Calculated properties

Al23B50 (P-1, No. 2) by r²SCAN => incompressibility 195 GPa
TiAl2 (Cmmm, No. 65) by r²SCAN => magnetic moment 0.0 μB per atom
MgZnSnIrSbO8 (P2_12_12_1, No. 19), (110) surface plane by the study of adsorption in HSE06 (starting from r2SCAN's structures) => HSE06 adsorption energy of OH -0.48 eV
Sn2W3O8 (R3m, No. 160) by HSEsol => formation energy per atom -1.8 eV per atom
GeAs (P6_3/m, No. 176) by r²SCAN => volumetric mass density 3.12 g/cm^3, formation energy ΔEcp relative to the most competing phases 18 meV atom⁻¹, E_coh per atom 3.42 eV per atom; vs lab value: GeAs (tetragonal high-pressure phase (distorted NaCl), quenched, I4mm): density 6.1 g/cm³ (X-ray density)
Cd2Be3Se4S (Cmc21), neutral Cd vacancy by r2SCAN+rVV10 => ΔM_tot per vacancy 1.72 μ_B
TiGe (Pnma) by r²SCAN => volumetric mass density 6.28 g/cm^3, formation energy ΔEcp relative to the most competing phases 35 meV atom⁻¹, E_coh per atom 4.91 eV per atom, electronic DOS g(EF) 0.22 per eV per atom; vs lab value: TiGe (orthorhombic, Pmm2): density 5.86 g/cm³
half-Heusler TaFeSb, (111) surface plane, spin-paired calculation by r2SCAN+rVV10 (remark: may be polar) => γ_surf 2.5 J m-2
Cs15NaPd8I16Cl32 (Imm2, No. 44) by HSEsol => formation energy per atom -1.2 eV per atom
anti-Ruddlesden-Popper Ca4Sb2O (I4/mmm, No. 139) by r2SCAN+rVV10 => average volume per atom 25 Å³/atom; vs lab value: volume 25.53 Å³/atom (diffraction)
KAg2SbS4 (I-42m, No. 121) by a fit to the RPA's screening (on r2SCAN's bands) => screening wave vector 1.22 Å⁻¹
ScCo2NiB (P4/mmm) by r²SCAN => maximum local magnetic moment 1.20 μ_B, Js 0.00 T, absolute DOS spin polarization at EF 0.00 %, ferromagnetic stabilization energy relative to the lowest competing magnetic order -45 meV per magnetic atom
W3Al (P4/nmm, No. 129) by r²SCAN => magnetic moment 0.0 μB per atom
Ba2SnSe3F2 (Pnma, No. 62), (001) surface plane by r2SCAN+rVV10 => γ_surf 0.5 J m-2
Ni9Cu3O (P-31m) by r²SCAN => magnetic moment 0.0 μB per atom
ScSbO4 (P2_1/c, No. 14) by r2SCAN+rVV10 => shear modulus μ 104 GPa, elastic modulus 265 GPa
PbB2O4 (P2/c, No. 13), (10-1) surface plane by r²SCAN => γ_surf 0.1 J m-2
NaHf5Ti2Si7Te7 (C2/c, No. 15) by r²SCAN => formation energy per atom -0.8 eV per atom
K3TaTe4 (Pnma) by r2SCAN+rVV10 => calculated bandgap energy 1.7 eV
CsGdRu4Si4 (P4/mmm, No. 123) by r²SCAN => average volume per atom 21 Å³/atom
ScAlO3 perovskite (Pnma, No. 62), gap: G0W0, wavelength: 193, thickness: 500 by r2SCAN with independent particles and G0W0's gap, at 193 nm => refractive index at 193 nm (for photon energies below the direct gap) 2.16, refractive-index anisotropy Δn at 193 nm (when below the direct energy gap) 0.080
Zn2PdO4 (P4_122, No. 91) by HSE => calculated minimum direct band gap 3.19 eV, calculated Eg^SOC 3.04 eV, volumetric mass density 6.54 g/cm^3, formation energy ΔEcp relative to the most competing phases 8 meV atom⁻¹
tolovkite (IrSbS) (P213), (100) surface by r2SCAN+rVV10 => ionization energy 5.2 eV
BaTa3Se6 (P-62m, No. 189) by r2SCAN+rVV10 => magnetic moment 0.0 μB per atom
Rb3BiS3 (P2_13, No. 198), (100) surface plane by r²SCAN => ionization energy 4.1 eV
LaAsS (P4mm, No. 99) by r2SCAN+rVV10 => calculated bandgap energy 0.0 eV
ZrTaC2 (P6_3/mmc, No. 194), (10-10) surface plane by r²SCAN => γ_surf 2.3 J m-2
La2GeTe (R-3m, No. 166) by r²SCAN => weighted surface energy of the Wulff shape 0.58 J m-2, proportion of the equilibrium particle surface occupied by the dominant facet type 98 %, degree of flatness of the equilibrium particle shape 1, elongation of the equilibrium crystal shape 1.01, equilibrium morphology sphericity 0.81, formation energy of a 5 nm nanoparticle -1.323 eV per atom
Ca3Y3Al2 (Im-3m, No. 229), (310) surface plane by r²SCAN => γ_surf 0.9 J m-2
CsTa13GaBi4 (Pmmm, No. 47), (001) surface plane by r²SCAN (remark: on (001), nearest to Bi and Ta) => activation barrier Ea for dissociative adsorption of H2(g) calculated with the r2SCAN functional 1.91 eV, DFT-r2SCAN transition-state energy for bond cleavage in H2 1.91 eV
cubic perovskite CsCaF3 (Pm-3m, No. 221) by r²SCAN => volumetric mass density 4.15 g/cm^3, formation energy ΔEcp relative to the most competing phases -11 meV atom⁻¹, E_coh per atom 4.82 eV per atom
CaB2O4 (Pbcn, No. 60) by HSE => calculated bandgap energy 7.1 eV